MgGa$_{2}$GeN$_{4}$ in No. 121
functional: r2SCAN meta-GGA
formation energy: -0.7 eV/atom

In$_{2}$BiSb in No. 122
functional: r2SCAN+rVV10
volume: 36 Å³/atom

BaMg$_{2}$Sb$_{2}$ in No. 164
functional: r2SCAN meta-GGA
density: 4.38 g/cm³
energy above competing phases: -112 meV/atom
cohesive energy: 3.08 eV/atom
experiment: density = 4.47 g/cm³ (Al2CaSi2 type, X-ray density)

CaCd2As2 in P-3m1
functional: r2SCAN+rVV10
formation energy: -0.7 eV/atom

Mg4TeSe3 in Pmn21
functional: r2SCAN+rVV10
volume: 28 Å³/atom

ErTaO4 in C2/c
functional: r2SCAN meta-GGA
formation energy: -3.6 eV/atom

TaAu$_{4}$ in No. 139
functional: GGA-PBEsol
shear modulus: 41 GPa
Young's modulus: 115 GPa

Fe$_{3}$Pb$_{2}$ in No. 166
functional: r2SCAN meta-GGA
largest atomic moment: 2.77 μB
magnetisation: 1.02 T
size of the spin polarisation at Fermi level: 41 %
lead of parallel spins over the best other order: 36 meV per magnetic atom

Fe$_{7}$Al$_{12}$ in No. 2
functional: r2SCAN meta-GGA
volume: 14 Å³/atom

Nb$_{8}$Mn in No. 12
functional: r2SCAN meta-GGA
magnetic moment: 0.0 μB/atom

CeNi$_{2}$Sn$_{2}$ in No. 129
functional: r2SCAN meta-GGA
volume: 20 Å³/atom
experiment: CeNi2Sn2 (I4/mmm): volume = 19.95 Å³/atom (diffraction)

Na3BrCl2 in P-3m1, (10-11) surface
functional: r2SCAN meta-GGA
surface energy: 0.3 J/m2